Compound, Space group, Case, Method, Remark, Calculated band gap [eV], experiment
SnSb2Se2Te2, -, "2D form, two layers, parallel, Te over Te", HSE06@PBE, doubtful: the gap is so narrow that the bands may be crossed or inverted, 0.13, -
NbWMo, Fmm2, -, DFT-LDA, -, 0.00, -
Al3Ga3P2As4, P-4m2, 1 + 1 superlattice, HSE06@PBE, -, 1.87, -
ordered GeS0.5Se0.5, Pmc21, -, GW (G₀W₀@PBE), -, 1.49, "GeS0.5Se0.5 (alloy, Pnma): band gap 1.38 eV (polarised absorption and photoreflectance)"
ordered SnTe0.25S0.25Se0.5, P4/mmm, 1 + 1 superlattice, DFT (PBE), -, 0.00, -
scandium niobium vanadium silicide (Sc2NbVSi4), Pm, 1 + 1 superlattice, DFT (PBE), -, 0.00, -
cubic perovskite BZO, -, -, DFT-LDA, -, 3.01, "band gap 5.0 eV (perovskite, powder, optical spectroscopy)"
GeBiSbTe4, -, sheet, rev-vdW-DF2, -, 0.39, -
silver indium ditelluride, I-42d, -, HSE06@PBE, -, 1.01, band gap 0.96 eV
ordered AlSb0.5As0.5, P-4m2, 2 + 2 superlattice, DFT (PBE), -, 1.11, -
Cd4Zn2Se3S3, Pm, 1 + 1 superlattice, HSE03, -, 1.73, -
intermetallic AgPd, P3m1, 2 + 2 superlattice, DFT-LDA, -, 0.00, -
intermetallic CuAuAgIn, P4/mmm, 1 + 1 superlattice, PBE+D4, -, 0.00, -
cadmium(II) fluoride, -, "2D form, two layers, parallel, F over a deeper F", HSEsol, -, 5.42, -
cubic cesium trichlorostannate, -, -, HSE06 hybrid DFT, -, 1.06, "band gap 2.83 eV (cubic perovskite, powder, 300 K, UV-visible diffuse reflectance)"
Ga4P3N, Amm2, -, SCAN, -, 0.00, -
CsSnP, P63mc, -, HSE06 hybrid DFT, -, 0.97, -
ordered Sr0.5Ba0.5ZrO3, P4/mmm, -, PBE0@PBE, -, 5.81, -
intermetallic AgCu3Ni2Al2, Pmm2, -, r2SCAN+rVV10, -, 0.00, -
ordered Na0.5Li0.5Ta0.5Nb0.5O3, R3, 1 + 1 superlattice, DFT (PBE), -, 3.24, -
SnPtSSeTe2, P3m1, 1 + 1 superlattice, DFT-LDA, -, 0.00, -
NaBiTeSe, P3m1, 2 + 2 superlattice, HSE06 hybrid DFT, -, 1.25, -
ordered In0.5Ga0.5S, -, "2D form, two layers, turned 180°, S over S", HSE06@PBE, -, 2.37, -
WSSe, -, 2D form, r2SCAN+rVV10, -, 1.94, -
tetragonal perovskite lead titanium oxide, -, -, HSE06 hybrid DFT, -, 3.20, -
Sc2SeTe2, -, 2D form, r2SCAN+rVV10, -, 0.87, -
bismuth scandium aluminum oxide (Bi2ScAlO6), R3, 1 + 1 superlattice, DFT (PBEsol), -, 2.92, -
PtTe2, -, sheet, DFT (PBE), -, 0.66, -
BeBrCl, Pban, 2 + 2 superlattice, HSE06@PBE, -, 6.83, -
copper scandium gallium oxide (Cu2ScGaO4), P-3m1, 1 + 1 superlattice, GW (G₀W₀@PBE), -, 2.20, -
ordered Cd0.25Hg0.25Zn0.5S0.5Se0.5, P3m1, 3 + 3 superlattice, HSE06@PBE, -, 1.43, -
calcium dichloride, -, "2D form, two layers, parallel, Cl over a deeper Cl", HSE06@PBE, -, 7.24, -